{"formula": "cubic VRh3", "sg": "Pm-3m", "xc": "DFT-PBEsol", "mean atomic volume [A^3/atom]": 13, "measured": "volume = 13.66 Å³/atom (diffraction)"}
{"formula": "hexagonal Co3Si", "sg": "P6_3/mmc", "case": "uniaxial [1-100] strain of -1.5%", "xc": "DFT-PBEsol", "mean atomic volume [A^3/atom]": 10}